formula  symmetry  case  theory  remark  result  experiment
CaHfN<sub>2</sub>  R-3m  -  r²SCAN  -  bulk elastic modulus 181 GPa  -
ReHg8As7P8  P1  -  r2SCAN+rVV10  -  bulk elastic modulus 38 GPa  -
Zn3Ta2O8  C2/c  -  r2SCAN+rVV10  -  computed VBM–CBM gap 4.3 eV  band gap 4.5 eV (powder, UV-Vis diffuse reflectance)
MnPd<sub>4</sub>  Cmmm  -  r²SCAN  -  ρ<sub>calc</sub> 10.74 g/cm^3; energy relative to competing phases -2 meV/atom; cohesive energy of the solid 4.23 eV per atom; electronic density of states at the Fermi level N(E<sub>F</sub>) 0.76 per eV per atom  -
Sc4PtTe  P21/m  -  r²SCAN  the magnetic order is undecided  magnetization M 0.1 μB/atom  -
TlCrF4  C2/c  -  r2SCAN+U  -  computed min. direct gap 3.22 eV  -
ZnInAsTe  R3m  neutral Te vacancy (VTe), Te-rich  r²SCAN  -  formation energy 3.1 eV  -
La<sub>24</sub>In<sub>7</sub>SbO<sub>48</sub>  Cm  -  HSEsol  -  computed energy gap including spin-orbit interaction 3.19 eV; ρ<sub>calc</sub> 6.50 g/cm^3; energy relative to competing phases 38 meV/atom  -